Calculated properties

GeSb2S2Te2 (R3m, #160) by DFT-LDA (remark: doubtful: the gap is so narrow that the bands may be crossed or inverted) => calculated band gap 0.07 eV
ordered NiSi0.5Ge0.5 (P4/mmm, #123) by DFT (PBE) (remark: doubtful) => mean Fermi velocity 5.538 10⁵ m/s
ZrNbW2N4 (Pmm2), -1.5% biaxial strain in the (001) plane by DFT (PBE) => density of states within about 0.2 eV of the Fermi level 0.263 states/eV per atom
Sr3PbF8 (Pm-3m) by PBEsol+D3 => hole mass (harmonic mean over directions) 2.507 m_e, shear modulus (Hill average) 32.93 GPa, Young's modulus (Hill average) 87.24 GPa, elastic constant C11 131.3 GPa, elastic constant C12 58.73 GPa
CuFCl (F-43m, #216) by hybrid DFT (HSE06) => largest spin moment on one atom 0.527 μB
Sn8SiC (Imm2, #44) by PET-OMAD-S (machine-learned potential) (remark: without LO-TO splitting) => highest zone-center phonon frequency 385 cm⁻¹
cubic double perovskite CoMnLa2O6 (Fm-3m, #225) by PET-OMat-S (machine-learned potential) => longitudinal speed of sound in a polycrystal 6.146 km/s, transverse speed of sound in a polycrystal 2.976 km/s, elastic Debye temperature 435.9 K
Ni3SO6 (R3), on the lattice of Ni3SeO6 by HSEsol => calculated band gap 2.94 eV
HfGeO4 (I-4m2) by WC (remark: doubtful) => hole mass (harmonic mean over directions) 4.029 m_e
ordered Cd0.5Zn0.5S (P3m1, #156), biaxial ε_∥ = -1.2%, (10-10) plane by DFT (PBE) => calculated band gap 1.21 eV
ordered In0.75Ga0.25Sb (R3m, #160) by DFT (r2SCAN) => formation energy -0.22 eV per atom
Sn2HfSiO8 (Pmmm, #47), biaxial ε_∥ = +1%, (001) plane by DFT (PBEsol) => volume 11.4 Å³ per atom
Co3Te4 (Fd-3m) by PW91 (remark: doubtful) => spin polarisation near the Fermi level -10.47 %, largest spin moment on one atom 0.329 μB
Bi2O3 (Fd-3m) by r²SCAN+D3(BJ) => calculated smallest direct gap 3.038 eV [lab value: Bi2O3 (β, tetragonal, P-421c): band gap = 2.58 eV]
trigonal Se (P3221) by r²SCAN+D3(BJ) => volume 27.0 Å³ per atom [lab value: volume = 26.10 Å³/atom (diffraction)]
ZnPtAgGa (F-43m) by DFT (PBEsol) => calculated band gap 0.00 eV